Simulation summary

We ran PBE+D4 on ordered In₀.₅Ga₀.₅N (R3̄m) and found that its cell volume per atom is 11.0 Å³ per atom.
When Cd₂Ga₂O₅ (P3̄m1) (at 6 GPa) is calculated with rev-vdW-DF2, the computed energy band gap is 0.64 eV.
We ran WC on ordered AlAs₀.₂Sb₀.₈ (R3m) and found that its mh* (harmonic average over directions) is 0.180 m₀.
When Li₂SbTaO₆ (R3) is calculated with DFT (PBE), the cell volume per atom is 11.7 Å³ per atom.
When AlTaO₄ (C2/m) (+1.5% uniaxial strain along [010]) is calculated with PET-MAD-S 1.6 (machine-learned potential), the cell volume per atom is 11.8 Å³ per atom. In the lab, unstrained AlTaO4 (C2/m) shows a volume of 11.73 Å³/atom (diffraction).
When BaSb₂O₆ (P3̄1m) is calculated with DFT (PBEsol), the computed energy band gap is 3.00 eV.
We ran CHGNet 0.3.0 (machine-learned potential) on W₄GaAlC₂ (P6̄m2) (-0.5% uniaxial strain along [0001]) and found that its cell volume per atom is 13.4 Å³ per atom.
We ran DFT (PBEsol) on InGaAl₂N₄ (P6̄m2) (at 4 GPa) and found that its conduction-band effective mass is 0.18 m₀.